compound	space group	system	method	remark	result	experimental value
MgZnO2	No. 160	-1.5% biaxial strain in the (10-10) plane	DFT (PBEsol)	-	unit cell dimension c 15.47 Å; mass density 4.324 g/cm3; mean nearest-neighbour distance 1.960 Å; minimum first-shell distance around Mg 1.956 Å; distance from Mg to its farthest first-shell neighbor 1.964 Å; ε⊥ (normal to the (10-10) plane) 1.566 %	-
beta-trigermanium tetranitride	-	-2.25% uniaxial strain along [1-100]	DFT (PBEsol)	-	unit cell dimension c 3.091 Å; mass density 5.307 g/cm3; mean nearest-neighbour distance 1.830 Å; minimum first-shell distance around N 1.823 Å; distance from N to its farthest first-shell neighbor 1.846 Å; strain averaged over the two transverse directions 0.684 %	unstrained Ge3N4 (phase not stated): density 5.2 g/cm³; unstrained Ge3N4 (β, P63/m): a = 8.032, c = 3.078 Å
rutile TiO2	P42/mnm	+1% uniaxial strain along [100]	DFT (PBEsol)	-	unit cell dimension c 2.939 Å; mass density 4.261 g/cm3; mean nearest-neighbour distance 1.944 Å; minimum first-shell distance around O 1.944 Å; distance from O to its farthest first-shell neighbor 1.982 Å; strain averaged over the two transverse directions -0.386 %	unstrained TiO2 (rutile, P42/mnm): a = 4.594, c = 2.962 Å, density 4.25 g/cm³ (from X-ray cell)
MnFe	No. 123	-3% biaxial strain in the (100) plane	DFT (PBEsol)	doubtful	unit cell dimension c 3.326 Å; mass density 9.510 g/cm3; mean nearest-neighbour distance 2.352 Å; minimum first-shell distance around Mn 2.352 Å; distance from Mn to its farthest first-shell neighbor 2.473 Å; ε⊥ (normal to the (100) plane) 1.976 %	-
La2FeAlO6	No. 148	+0.8% biaxial strain in the (0001) plane	DFT (PBEsol)	doubtful: the cell may not be fully relaxed	unit cell dimension c 13.10 Å; mass density 6.860 g/cm3; mean nearest-neighbour distance 2.008 Å; minimum first-shell distance around Al 1.890 Å; distance from Al to its farthest first-shell neighbor 1.890 Å; ε⊥ (normal to the (0001) plane) 0.823 %	-
MnTe	P63/mmc	-1.5% biaxial strain in the (0001) plane	DFT (PBEsol)	doubtful	unit cell dimension c 6.259 Å	unstrained MnTe (NiAs type, P63/mmc): a = 4.12, c = 6.7 Å (composition may deviate from nominal)
trilead tetraoxide (Pb3O4)	No. 135	+2% uniaxial strain along [100]	DFT (PBEsol)	-	unit cell dimension c 6.660 Å; mass density 8.794 g/cm3; mean nearest-neighbour distance 2.189 Å; minimum first-shell distance around O 2.148 Å; distance from O to its farthest first-shell neighbor 2.345 Å; strain averaged over the two transverse directions -1.052 %	unstrained Pb3O4 (minium, P42/mbc): a = 8.815, c = 6.565 Å, density 9100 kg/m³, or 9.1 g/cm³
Hg4MgSeTe4	I-4	+0.75% uniaxial strain along [110]	DFT (PBE)	-	unit cell dimension c 6.516 Å; mass density 6.706 g/cm3; mean nearest-neighbour distance 2.777 Å; minimum first-shell distance around Mg 2.815 Å; distance from Mg to its farthest first-shell neighbor 2.818 Å; strain averaged over the two transverse directions -0.284 %	-
In2AlTe2S2	No. 156	at 4.5 GPa	PBE+D3(BJ)	doubtful	unit cell dimension c 12.21 Å	-
Pd2CuPb	No. 187	at 4 GPa	DFT (r2SCAN)	doubtful	unit cell dimension c 16.27 Å	-
CdGeSTe	R3m	-	DFT (r2SCAN)	doubtful	unit cell dimension c 20.91 Å	-
Bi2Se	No. 164	+3% biaxial strain in the (10-10) plane	DFT (r2SCAN)	-	unit cell dimension c 25.18 Å; mass density 8.392 g/cm3; mean nearest-neighbour distance 3.001 Å; minimum first-shell distance around Se 2.915 Å; distance from Se to its farthest first-shell neighbor 3.446 Å; ε⊥ (normal to the (10-10) plane) -2.481 %	-
Zr4S5SeTe2	No. 156	at 2 GPa	PBE+D3(BJ)	doubtful	unit cell dimension c 24.11 Å	-
CaHfO2F2	R3m	-0.8% uniaxial strain along [11-20]	DFT-LDA	-	unit cell dimension c 18.09 Å; mass density 6.895 g/cm3; mean nearest-neighbour distance 2.120 Å; minimum first-shell distance around O 1.950 Å; distance from O to its farthest first-shell neighbor 2.659 Å; strain averaged over the two transverse directions 0.276 %	-
LaLuO2S	P3m1	-	DFT (PBE)	doubtful	unit cell dimension c 8.058 Å; minimum first-shell distance around O 1.968 Å	-
Ti2RuFeO6	No. 146	-2.25% uniaxial strain along [11-20]	DFT (PBEsol)	-	unit cell dimension c 14.54 Å; mass density 6.073 g/cm3; mean nearest-neighbour distance 1.930 Å; minimum first-shell distance around Ru 2.026 Å; distance from Ru to its farthest first-shell neighbor 2.089 Å; strain averaged over the two transverse directions 0.968 %	-
TiVO4	No. 113	+3% biaxial strain in the (100) plane	DFT (PBEsol)	-	unit cell dimension c 5.959 Å; mass density 4.376 g/cm3; mean nearest-neighbour distance 1.901 Å; minimum first-shell distance around V 1.878 Å; distance from V to its farthest first-shell neighbor 1.988 Å; ε⊥ (normal to the (100) plane) -3.665 %	-
Sn2Mo2Se3Te5	No. 156	-	rev-vdW-DF2	doubtful	unit cell dimension c 27.57 Å	-
boron subphosphide (B6P)	No. 166	-2% biaxial strain in the (10-10) plane	DFT (PBEsol)	-	unit cell dimension c 11.56 Å; mass density 2.709 g/cm3; mean nearest-neighbour distance 1.740 Å; minimum first-shell distance around P 1.886 Å; distance from P to its farthest first-shell neighbor 1.910 Å; ε⊥ (normal to the (10-10) plane) 0.770 %	unstrained B6P (R-3m): density 2.6 g/cm³ (crystal or theoretical maximum density); unstrained B6P (rhombohedral, R-3m): a = 5.984, c = 11.85 Å
Al6PAs3Sb2	No. 156	-0.8% biaxial strain in the (10-10) plane	DFT (PBE)	-	unit cell dimension c 20.28 Å; mass density 3.676 g/cm3; mean nearest-neighbour distance 2.485 Å; minimum first-shell distance around Al 2.383 Å; distance from Al to its farthest first-shell neighbor 2.674 Å; ε⊥ (normal to the (10-10) plane) 0.505 %	-
hexagonal molybdenum monophosphide	-	-0.8% uniaxial strain along [11-20]	DFT (PBE)	-	unit cell dimension c 3.201 Å; mass density 7.281 g/cm3; mean nearest-neighbour distance 2.457 Å; minimum first-shell distance around P 2.457 Å; distance from P to its farthest first-shell neighbor 2.461 Å; strain averaged over the two transverse directions 0.193 %	unstrained MoP (P-6m2): density 7.2 g/cm³ (X-ray); unstrained MoP (WC type, P-6m2): a = 3.23, c = 3.2 Å
Pb3Si	No. 115	-	DFT (PBEsol)	doubtful	unit cell dimension c 6.748 Å	-
Pt6Au5Zn	P-6m2	-0.8% biaxial strain in the (10-10) plane	DFT (PBEsol)	-	unit cell dimension c 27.80 Å; mass density 19.75 g/cm3; mean nearest-neighbour distance 2.721 Å; minimum first-shell distance around Pt 2.594 Å; distance from Pt to its farthest first-shell neighbor 2.893 Å; ε⊥ (normal to the (10-10) plane) 0.788 %	-
Sr2CuO2Br2	No. 139	-2.4% biaxial strain in the (100) plane	PBE+D3(BJ)	-	unit cell dimension c 16.63 Å; mass density 5.417 g/cm3; mean nearest-neighbour distance 2.450 Å; minimum first-shell distance around Sr 2.573 Å; distance from Sr to its farthest first-shell neighbor 2.636 Å; ε⊥ (normal to the (100) plane) 1.711 %	unstrained Sr2CuO2Br2 (I4/mmm): a = 3.991, c = 17.136 Å (single crystal, single-crystal X-ray diffraction)
hexagonal lanthanum sesquioxide	-	+0.75% biaxial strain in the (10-10) plane	DFT (PBEsol)	-	unit cell dimension c 6.081 Å; mass density 6.744 g/cm3; mean nearest-neighbour distance 2.411 Å; minimum first-shell distance around La 2.348 Å; distance from La to its farthest first-shell neighbor 2.724 Å; ε⊥ (normal to the (10-10) plane) -0.834 %	unstrained La2O3 (P-3m1): density 6.51 g/cm³ (approximate); unstrained La2O3 (hexagonal, P-3m1): a = 3.938, c = 6.142 Å
PbGeBiAs	No. 160	-0.75% biaxial strain in the (10-10) plane	rev-vdW-DF2	-	unit cell dimension c 29.66 Å; mass density 8.148 g/cm3; mean nearest-neighbour distance 2.667 Å; minimum first-shell distance around Ge 2.442 Å; distance from Ge to its farthest first-shell neighbor 2.448 Å; ε⊥ (normal to the (10-10) plane) 0.481 %	-
Sr2TiNbO6	No. 87	-1% uniaxial strain along [100]	DFT (r2SCAN)	-	unit cell dimension c 7.995 Å; mass density 5.476 g/cm3; mean nearest-neighbour distance 2.120 Å; minimum first-shell distance around Sr 2.671 Å; distance from Sr to its farthest first-shell neighbor 2.959 Å; strain averaged over the two transverse directions 0.259 %	-
Ru6Ir	P-3m1	-0.8% biaxial strain in the (10-10) plane	DFT (r2SCAN)	-	unit cell dimension c 29.80 Å; mass density 14.02 g/cm3; mean nearest-neighbour distance 2.627 Å; minimum first-shell distance around Ru 2.597 Å; distance from Ru to its farthest first-shell neighbor 2.717 Å; ε⊥ (normal to the (10-10) plane) 0.559 %	-
AlB2	P6/mmm	+0.75% biaxial strain in the (10-10) plane	DFT (PBEsol)	-	unit cell dimension c 3.281 Å; mass density 3.135 g/cm3; mean nearest-neighbour distance 1.949 Å; minimum first-shell distance around B 1.732 Å; distance from B to its farthest first-shell neighbor 1.741 Å; ε⊥ (normal to the (10-10) plane) -0.163 %	unstrained AlB2 (P6/mmm): a = 3.006, c = 3.254 Å (295 K, powder XRD), density 3.172 g/cm³
H-phase Ti2AlN	-	+1% biaxial strain in the (10-10) plane	DFT (PBEsol)	-	unit cell dimension c 13.66 Å; mass density 4.344 g/cm3; mean nearest-neighbour distance 2.255 Å; minimum first-shell distance around N 2.060 Å; distance from N to its farthest first-shell neighbor 2.073 Å; ε⊥ (normal to the (10-10) plane) -0.489 %	unstrained Ti2AlN (MAX phase, P63/mmc): c = 13.59 Å (powder, X-ray diffraction); unstrained Ti2AlN (P63/mmc): density 4.3 g/cm³
hafnium(III) nitride (HfN)	No. 194	-	DFT (PBEsol)	doubtful	unit cell dimension c 5.642 Å	-
YScInN3	No. 156	+1.6% biaxial strain in the (10-10) plane	DFT (PBEsol)	-	unit cell dimension c 8.077 Å; mass density 6.214 g/cm3; mean nearest-neighbour distance 2.295 Å; minimum first-shell distance around In 2.306 Å; distance from In to its farthest first-shell neighbor 2.404 Å; ε⊥ (normal to the (10-10) plane) -0.955 %	-